Task: estimate the DFT (LDA) result for InAlO3 in R32 (under uniaxial strain of +0.75% in the [1-100] direction) (remark: doubtful).
Answer: reciprocal of the direction-averaged inverse hole effective mass 1.652 m0

Task: estimate the optB88-vdW result for WSe2 in P63/mmc (lattice fixed to that of WS2).
Answer: reciprocal of the direction-averaged inverse hole effective mass 0.828 m0, Voigt–Reuss–Hill shear modulus 67.52 GPa, aggregate Young's modulus Y (VRH) 168.9 GPa, elastic tensor component C11 274.8 GPa and elastic tensor component C12 68.04 GPa
In the lab, WSe2 (2H (Bernal-stacked) bilayer, P63/mmc) shows a hole mass of 0.38 m_e (few layers, 2 layers, scanning SET compressibility). In the lab, WSe2 (P63/mmc) shows a Young's modulus of 258.6 GPa (monolayer).

Task: estimate the DFT (PBEsol) result for ordered In0.5Al0.5Sb in P3m1 (under uniaxial strain of -1% in the [11-20] direction).
Answer: reciprocal of the direction-averaged inverse hole effective mass 0.083 m0, strain energy per atom 0.675 meV/atom and axial stress under uniaxial loading (tensile positive) -0.685 GPa

Task: estimate the DFT (PBEsol) result for HfWO5 in Pmc21 (remark: doubtful).
Answer: reciprocal of the direction-averaged inverse hole effective mass 4.553 m0

Q: What does DFT (PBEsol) give for WSnS4 in I-4?
A: The reciprocal of the direction-averaged inverse hole effective mass is 0.406 m0.

Q: What does DFT (r2SCAN) give for ordered Mg0.5Zn0.5S0.75Se0.25 in P3m1 ((10-10) biaxial strain, ε∥ = +2.4%, ε⊥ = 0)?
A: The reciprocal of the direction-averaged inverse hole effective mass is 0.634 m0.

Task: estimate the WC result for SrTiO3 in R3m (lattice fixed to that of BaTiO3).
Answer: reciprocal of the direction-averaged inverse hole effective mass 1.419 m0

Q: What does DFT (PBE) give for YSc2Ga3N6 in Cm?
A: The reciprocal of the direction-averaged inverse hole effective mass is 0.695 m0.

Task: estimate the DFT (PBE) result for BaPbHf2O6 in P4/mmm (-0.8% (001) biaxial strain) (remark: doubtful).
Answer: reciprocal of the direction-averaged inverse hole effective mass 1.614 m0

Q: What does DFT (PBE) give for Rb4SnO4 in P-1 (+3% uniaxial strain along [100], other dimensions held) (remark: doubtful)?
A: The reciprocal of the direction-averaged inverse hole effective mass is 3.431 m0.

Task: estimate the DFT (LDA) result for Sn5MgO6 in P4mm (+0.75% (001) biaxial strain).
Answer: reciprocal of the direction-averaged inverse hole effective mass 1.649 m0, strain energy per atom 1.038 meV/atom and mean biaxial stress (tension positive) 1.257 GPa

Q: What does DFT (PBE) give for ordered Sn0.5Ge0.5Se0.5S1.5 in P1 (remark: doubtful)?
A: The reciprocal of the direction-averaged inverse hole effective mass is 0.827 m0.